DFT results

With rev-vdW-DF2, we obtain for SiH$_2$F$_2$ (C2/c) a V/N of 13 Å^3/atom.
Calculations on Pt5Ga3 (Pbam) with DFT-PBEsol yield a V/N of 15 Å^3/atom. Experimentally, Pt5Ga3 (Cmmm) has a volume of 14.74 Å³/atom (diffraction).
Calculations on Hf$_5$Hg$_4$Al (P4/mmm) with DFT-HSE06 yield a V/N of 20 Å^3/atom.
Calculations on Al$_6$P$_2$AsSb$_3$ (P3m1) with SevenNet-l3i5 (machine-learned potential) yield a V/N of 26 Å^3/atom.
With MS-PBEl, we obtain for KLuO$_2$ (R-3m) a V/N of 16 Å^3/atom.
With DFT-r2SCAN, we obtain for VPSe (Immm) (+0.75% biaxial strain in the (001) plane) a V/N of 16 Å^3/atom.
With DFT-PBEsol, we obtain for Mg$_2$Co$_2$Ga$_3$ (C2/m) (under biaxial strain of -1% in the (001) plane) a V/N of 15 Å^3/atom.
Calculations on Ba$_2$TiNbO$_6$ (P4/mmm) with SevenNet-l3i5 (machine-learned potential) yield a V/N of 14 Å^3/atom.
With DFT-r2SCAN, we obtain for Y$_3$Zn$_2$Ga (P-3m1) (under biaxial strain of +1.6% in the (0001) plane) a V/N of 23 Å^3/atom.
Calculations on δ-Gd$_6$UO$_{12}$ with DFT-r2SCAN yield a V/N of 15 Å^3/atom.
With DFT (LDA), we obtain for Fe$_3$Cu (Pmm2) (remark: doubtful) a V/N of 10 Å^3/atom.
With DFT-r2SCAN, we obtain for tetragonal WO$_3$ (P4/nmm) a V/N of 14 Å^3/atom. In experiments on it, the volume is 13.83 Å³/atom (diffraction).
With DFT-r2SCAN, we obtain for Ag$_2$ZnSiO$_4$ (I-4) a V/N of 13 Å^3/atom. Experiment gives Ag2ZnSiO4 (Pc) a volume of 12.98 Å³/atom (diffraction).
Calculations on ZrTiC (R3m) with SevenNet-l3i5 (machine-learned potential) yield a V/N of 16 Å^3/atom.
Calculations on VTe$_2$ (P-6m2) (without spin polarization) with optPBE-vdW yield a V/N of 27 Å^3/atom. In the lab, VTe2 (C2/m) shows a volume of 24.47 Å³/atom (diffraction).
With SevenNet-0 (machine-learned potential), we obtain for Ba$_2$SnO$_2$Se$_2$ (P2$_1$/m) a V/N of 26 Å^3/atom.
With PET-OMAD-S (machine-learned potential), we obtain for Cu$_2$C$_3$S$_3$ (P-1) a V/N of 14 Å^3/atom.
Calculations on MgAgCl$_3$ (P-31m) with DFT-PBEsol yield a V/N of 22 Å^3/atom.
With DFT-PBEsol, we obtain for Cu$_2$BiScSe$_4$ (Pmm2) a V/N of 25 Å^3/atom.
With PET-OMat-S (machine-learned potential), we obtain for Sc$_2$Co$_2$Ge$_3$ (Cmcm) a V/N of 16 Å^3/atom.
Calculations on C$_4$H$_6$Cl$_{10}$Ge$_4$ (P-1) (ε_[010] = +0.5%, uniaxial) with DFT (LDA) yield a V/N of 17 Å^3/atom.
With vdW-DF3-opt1, we obtain for Zn$_2$InSb$_2$ (I4/mmm) (under biaxial strain of +2.4% in the (110) plane) a V/N of 25 Å^3/atom.
Calculations on Al6BAs7 (R3m) with PET-MAD-S 1.6 (machine-learned potential) yield a V/N of 22 Å^3/atom.
Calculations on Li$_2$Al (Immm) with DFT-PBEsol yield a V/N of 16 Å^3/atom.
With DFT-r2SCAN, we obtain for Ti$_7$Co (Im-3m) a V/N of 16 Å^3/atom.
With DFT-HSE06, we obtain for LuBiC$_3$N$_6$ (R3) a V/N of 16 Å^3/atom.
Calculations on NaIn$_2$I$_3$ (Immm) with LAK yield a V/N of 42 Å^3/atom.
With DFT-HSE06, we obtain for CaSiS$_3$ (Pm-3m) a V/N of 19 Å^3/atom.
With rev-vdW-DF2, we obtain for CClF3 (Cmc21) (remark: doubtful: two programs disagree under rev-vdW-DF2) a V/N of 16 Å^3/atom.
With DFT-PBEsol, we obtain for NbRu2Al (Pm-3m) a V/N of 14 Å^3/atom. When NbRu2Al (Fm-3m) is measured, the volume is 14.43 Å³/atom (diffraction).
With MACE-MPA-0 (machine-learned potential), we obtain for KAl2TaO6 (R-3) a V/N of 13 Å^3/atom.
Calculations on Mn$_2$C (I4/mcm) with DFT-PBEsol yield a V/N of 8 Å^3/atom.